DFT results

| Crystal | Space group | Case | Method | Calculated smallest direct gap [eV] | experiment |
|---|---|---|---|---|---|
| trigonal TlInN2 (thallium indium nitride) | P3m1 | - | PBE0 | 0.820 | - |
| WMoS2Se2 | P-6m2 | +1.2% biaxial strain in the (0001) plane | optB86b-vdW | 0.508 | WMoS2Se2 (alloy, P63/mmc): optical gap 1.74 eV (nanostructure, UV-Vis absorbance) |
| B4 MgO | - | - | GLLB-SC | 6.922 | MgO (rock-salt, Fm-3m): band gap 7.8 eV (approximate) |
| Cd3Be3S5Se | P3m1 | -1% uniaxial strain along [0001] | HSE06@PBE | 2.716 | - |
| monoclinic GaScN2 (gallium scandium nitride) | C2/m | - | DFT-PBE | 1.437 | - |
| InGa2P3 | Cmc21 | +1% uniaxial strain along [100] | DFT (LDA) | 0.865 | - |
| trigonal InGaN2 (indium gallium nitride) | P3m1 | - | DFT-HSE06 | 1.433 | In0.5Ga0.5N (alloy, wurtzite, P63mc): band gap 1.75 eV (film, 295 K, optical absorption) |
| Si3Ge5 | P-43m | - | optB88-vdW | 0.523 | - |
| h-BN | P63/mmc | started as P63/mmc | GFN1-xTB (tight binding) | 3.349 | BN (hexagonal layered, P63/mmc): smallest direct gap 6.36 eV (film, 300 K, photocurrent excitation spectroscopy) |
| orthorhombic Mg2ZnO3 (magnesium zinc oxide) | Immm | biaxially strained by -2.4% in the (010) plane, cell otherwise fixed | PBE0@PBE | 6.430 | - |
| demicheleite-(Cl) (BiSCl) | Pnma | ε_biax = -0.5% in the (001) plane | PBE0@PBE | 3.313 | unstrained BiSCl (Pnma): band gap 1.89 eV (experimental value quoted from Springer Materials) |
| monoclinic NbLi6AsO8 | P2 | +3% [010] uniaxial strain, lateral dimensions fixed | PBE0@PBE | 6.019 | - |
| NaLiBa2As2 | P-62m | +3% biaxial strain in the (10-10) plane, other dimensions held | HSE06@PBE | 1.368 | - |
| HfO2 | P42/nmc | -3% biaxial strain in the (001) plane | HSE06@PBE | 6.570 | unstrained HfO2 (phase not stated): smallest direct gap 5.9 eV |
| rhombohedral ZnY2P2Br2 | R3m | - | DFT-r2SCAN | 0.549 | - |
| trigonal MgBe2P2 (magnesium beryllium phosphide) | P-3m1 | [11-20] axis strained uniaxially by -1.6% | DFT (LDA) | 2.521 | - |